Calculations on silver orthovanadate [Pnma] with HSEsol yield a computed least direct gap of 2.36 eV, a density of 6.11 g/cm³ and an energy above competing phases of 23 meV/atom. With HSE06, we obtain for SiAs₉ [C2/m] a computed least direct gap of 2.04 eV and a computed band gap with spin-orbit coupling of 1.99 eV. With HSE06, we obtain for cadmium diarsenide [I4₁22] a computed least direct gap of 1.50 eV and a computed band gap with spin-orbit coupling of 0.93 eV. In experiments on CdAs2 (I4122), the band gap is 1.0 eV (approximate value, crystalline). Calculations on VNbSrO₆ [P2₁/c] with r2SCAN yield a computed least direct gap of 3.55 eV. Calculations on AlRuVO5 [P21/c] with r2SCAN yield a computed least direct gap of 0.39 eV. Calculations on VSI [P21/m] with HSE06 yield a computed least direct gap of 1.03 eV. With HSE06, we obtain for Rb7InGe8Te12 [R3] a computed least direct gap of 1.97 eV and a computed band gap with spin-orbit coupling of 1.85 eV. Calculations on InLiFr₂Cl₆ [Fm3̄m] with HSEsol yield a computed least direct gap of 4.32 eV, a density of 4.75 g/cm³ and an energy above competing phases of 13 meV/atom. With r2SCAN, we obtain for SrZrN2 [P63/mmc] a computed least direct gap of 1.26 eV. With r²SCAN+U, we obtain for NbZnF₆ [P1̄] a computed least direct gap of 3.00 eV. Calculations on beta-gallium oxide [C2/m] with HSE06 yield a computed least direct gap of 4.20 eV and a computed band gap with spin-orbit coupling of 4.18 eV. In experiments on Ga2O3 (C2/m), the smallest direct gap is 4.9 eV (β, ARPES) and the band gap is 4.85 eV (β). Calculations on BaMnTaO5 [Pnma] with r²SCAN+U yield a computed least direct gap of 1.69 eV. Calculations on erbium manganite [Pnma] with HSE06 (remark: 4f levels left out) yield a computed least direct gap of 3.05 eV. Experiment gives ErMnO3 (hexagonal, P63cm) a band gap of 1.6 eV (approximate value, p-type). Calculations on Hf₂Ca₃O₇ [Cmc2₁] with HSE06 yield a computed least direct gap of 6.26 eV. With r²SCAN+U, we obtain for CoInO3 [P31c] (no spin) a computed least direct gap of 2.62 eV. Calculations on TbTiVN4 [P-1] with r²SCAN+rVV10 (remark: 4f levels left out) yield a computed least direct gap of 1.94 eV. Calculations on DyCrO3 [R3c] with r²SCAN+U (remark: 4f levels left out) yield a computed least direct gap of 3.15 eV. Experimentally, DyCrO3 (Pnma) has a band gap of 3.28 eV (powder, UV-Vis diffuse reflectance). Calculations on ZnHgAg₂Cl₄ [I4̄2m] with HSE06 yield a computed least direct gap of 3.38 eV and a computed band gap with spin-orbit coupling of 2.42 eV. Calculations on SnSr₃OSe₄ [Cmc2₁] (spin-unpolarized) with r2SCAN yield a computed least direct gap of 2.17 eV. Calculations on VBS3 [R-3] with r²SCAN+rVV10 yield a computed least direct gap of 0.55 eV. With r2SCAN, we obtain for W2SiO6 [Cm] a computed least direct gap of 1.11 eV. Calculations on Al₂SeO₆ [P321] with HSE06 yield a computed least direct gap of 4.90 eV and a density of 4.79 g/cm³. With r²SCAN+U, we obtain for Rh₂Ga₃FeCu₄O₁₁ [P3m1] a computed least direct gap of 1.33 eV. Calculations on Be₃Mg₂CN₂ [P6₃/mmc] with r2SCAN yield a computed least direct gap of 2.71 eV.